First-principles data

Crystal	Symmetry	System	experimental value	Theory	Remark	Result
rhombohedral MgHf2Pt4Zn	#166	-	-	HISS	-	calculated bandgap energy 0.0 eV
delafossite CuAlO2	R-3m	Ni substituting for Al, 1 in 7	-	r²SCAN-L	doubtful: it includes the strain energy of another functional's geometry	ΔE_sub 5.3 eV
ZrO2	P42/nmc	Ag substituting for Zr, 1 in 8	undoped ZrO2 (tetragonal, P42/nmc): band gap = 5.8 eV	DSH	-	calculated largest spacing between adjacent energy levels near the Fermi level 3.194 eV; calculated HOMO-LUMO energy gap ΔE_HL 2.306 eV; total spin magnetic moment of the cell 1 μ_B; maximum atom-resolved spin moment 0.338 μ_B
cubic PdAuIn2(110) surface	#225	d_slab = 11.7 Å	-	TM	doubtful	DOS near E_F (about ±0.2 eV) 0.315 states/eV per atom
cubic Rb2ReBr6	#225	neutral vacant Re site (VRe), supercell of 36 atoms	-	DFT-r2SCAN	not the ground state	mean outward relaxation of the nearest neighbours around the defect 0.118 Å; largest host-atom relaxation distance 0.237 Å
cubic Cs2RbGaF6(110) surface	#225	d_slab = 12.9 Å	-	HISS	-	calculated bandgap energy 7.9 eV
tetragonal Fe3S	#82	-	-	DFT-PBEsol	-	magnetic moment per atom 1.4 μB per atom
YPd2Sn2	P4/nmm	(100) surface, 8.8 Å film	-	DFT-HSE06	doubtful: it includes the strain energy of another functional's geometry	E_surf 0.9 J m⁻²
cubic TiRhAs	#216	-	-	DFT-PBEsol	-	ε_s 26
hexagonal CoNi2InSb	#187	-	-	DFT-r2SCAN	doubtful: a missing or small moment may come from starting with too little spin, or none	DOS near E_F (about ±0.4 eV) 0.780 states/eV per atom
tetragonal BiTeS2O(100) surface	#129	d_slab = 11.8 Å	-	r²SCAN+rVV10	-	workfunction 4.9 eV
monoclinic Mn16SiGe	#12	-	-	vdW-DF2	-	formation enthalpy 0.0 eV per atom
V3S4	P63/m	Mo substituting for V, 1 in 12	-	DFT-r2SCAN	-	unit-cell edge length a 9.123 Å; unit-cell parameter c 3.221 Å; avg. dopant–NN distance (8 neighbors) 2.504 Å; lattice volume change on a per-atom basis 1.028 %
Ca2AuCu3Ge4	P-4m2	neutral Cu-on-Ge antisite (site 3 of 3), 30-atom cell, from the pure elements	-	r²SCAN+SOC	doubtful: it includes the strain energy of another functional's geometry	E_f 1.2 eV
tetragonal IrAuSn4(101) surface	#123	d_slab = 7.5 Å	-	DFT-HSE06	doubtful: it includes the strain energy of another functional's geometry	E_surf 0.5 J m⁻²
trigonal Hf3Zr3NiSb2	#157	neutral vacant Sb site (VSb), supercell of 27 atoms	-	DFT-PBEsol	-	DOS near E_F (about ±0.4 eV) 0.907 states/eV per atom
Ti10NiSnSb4	C2	neutral Ni-on-Ti antisite (15-fold site), 32-atom cell, from the pure elements	-	PET-OMat-S (machine-learned potential)	-	E_f 0.8 eV
cubic CsRbV2N4	#216	-	-	optB86b-vdW	-	effective mass of electrons 0.21 m_0
Mg3Zn3S4Se2	Cm	Sb substituting for Se (next to 2 Mg and 2 Zn), 1 in 6	-	DFT-r2SCAN	-	total spin magnetic moment of the cell 1 μ_B; maximum atom-resolved spin moment 0.307 μ_B
tetragonal TiRh2Si(100) surface	#139	d_slab = 3.9 Å	-	HSE12s+SOC	-	calculated bandgap energy 0.0 eV
hexagonal TaNiSi	#189	substitutional As impurity at the Si site (AsSi) (next to 3 Ni and 6 Ta), doped with 16.7% arsenic	-	optB88-vdW	-	DOS near E_F (about ±0.4 eV) 0.697 states/eV per atom
In2Ga4PAs5	Cm	neutral As vacancy (site 5 of 5), 36-atom cell	-	DFT-PBEsol	doubtful	total spin magnetic moment of the cell 0.444 μ_B; maximum atom-resolved spin moment 0.035 μ_B
tetragonal LaPdGeN	#129	-	-	DFT-HSE06	doubtful: it includes the strain energy of another functional's geometry	formation enthalpy -1.0 eV per atom
tetragonal RbAlO2	#122	-	-	DFT (LDA)	-	effective mass of electrons 0.37 m_0
Fe7GaN2	Fm-3m	S substituting for N, 1 in 8	-	MACE-MPA-0 (machine-learned potential)	-	ΔE_sub 1.6 eV
orthorhombic TiNb2Mo3(010) surface	#35	d_slab = 9.0 Å	-	DFT-r2SCAN	-	DOS near E_F (about ±0.2 eV) 1.138 states/eV per atom
Cs2SiH6	P-3m1	(11-20) surface, 11.5 Å film	-	DFT-r2SCAN	-	calculated bandgap energy 2.4 eV
Cu4ZnAl3	Pmma	Sn substituting for Al (site 1 of 3), 1 in 12	-	DFT (LDA)	doubtful: it includes the strain energy of another functional's geometry	ΔE_sub 1.5 eV
tetragonal FePt3	#139	-	FePt3 (Pm-3m): ordered moment = 3.3 μB (for Fe, neutron diffraction)	BEEF-vdW	-	DOS near E_F (about ±0.4 eV) 1.038 states/eV per atom; spin polarisation near the Fermi level -19.07 %; maximum atom-resolved spin moment 3.147 μ_B
rhombohedral Sn6Si3Ge	#160	-	-	PET-OMAD-S (machine-learned potential)	-	bulk modulus K 51 GPa
monoclinic Ga2Si2O7(110) surface	#12	d_slab = 4.8 Å	-	DFT-HSE06	-	calculated direct gap E_g,dir 4.956 eV
trigonal Ti6AuAs2	#157	neutral vacant Ti site (VTi) (11-fold site), supercell size: 27 atoms, reference: pure elements	-	rev-vdW-DF2	doubtful: it includes the strain energy of another functional's geometry	E_f 1.4 eV